Computed values

At the r2SCAN+rVV10 level, CrMnN4Si2 [P2_1, No. 4] shows a maximum local magnetic moment of 3.82 μB, a μ_0M_s of 0.00 T and a ferromagnetic stabilization energy relative to the lowest competing magnetic order of -254 meV per magnetic atom.
At the r²SCAN level, Ca5Cu2N6 [I4/mmm, No. 139] shows a maximum local magnetic moment of 0.38 μB, a μ_0M_s of 0.22 T, a magnitude of the spin polarization at the Fermi level of 37 % and a ferromagnetic stabilization energy relative to the lowest competing magnetic order of 43 meV per magnetic atom.
According to r²SCAN, La3FeSb6 [C222] has a maximum local magnetic moment of 2.89 μB, a μ_0M_s of 0.00 T, a magnitude of the spin polarization at the Fermi level of 0.0 % and a ferromagnetic stabilization energy relative to the lowest competing magnetic order of -120 meV per magnetic atom.
According to r2SCAN+U, γ-FeLiO2 [I4_1/amd, No. 141] has a maximum local magnetic moment of 3.96 μB, a μ_0M_s of 0.00 T and a ferromagnetic stabilization energy relative to the lowest competing magnetic order of -176 meV per magnetic atom. Experiment gives FeLiO2 (I41/amd) an ordered moment of 4.5 μB (tetragonal, for Fe, 77 K).
At the r²SCAN level, Sr2MnGaO5 [Pmn21] shows a maximum local magnetic moment of 3.08 μB, a μ_0M_s of 0.00 T and a ferromagnetic stabilization energy relative to the lowest competing magnetic order of -3 meV per magnetic atom. In the lab, Sr2MnGaO5 (Ima2) shows an ordered moment of 3.16 μB (for Mn, neutron powder diffraction).
According to r2SCAN+U, Ba3CoO9Ta2 [P-3m1, No. 164] (remark: the magnetic order is undecided) has a maximum local magnetic moment of 2.65 μB, a μ_0M_s of 0.00 T and a ferromagnetic stabilization energy relative to the lowest competing magnetic order of 0.0 meV per magnetic atom. In the lab, Ba3CoO9Ta2 (P-3m1) shows a saturation moment per atom of 0.1033 μB (hexagonal (trigonal) triple perovskite, powder, 2.1 K, magnetisation isotherm).
At the GGA-PBE level, GdFeSi [P4/nmm] shows a maximum local magnetic moment of 7.00 μB, a μ_0M_s of 0.00 T, a magnitude of the spin polarization at the Fermi level of 0.0 % and a ferromagnetic stabilization energy relative to the lowest competing magnetic order of -6 meV per magnetic atom. Measurements on it find a saturation moment per atom of 2.37 μB (PbFCl type).
At the GGA-PBE level, VMoO5 [P4/nmm] shows a maximum local magnetic moment of 0.49 μB, a μ_0M_s of 0.00 T and a ferromagnetic stabilization energy relative to the lowest competing magnetic order of -76 meV per magnetic atom. Experimentally, VMoO5 (P4/n) has an ordered moment of 0.41 μB (for V, 2 K, neutron powder diffraction).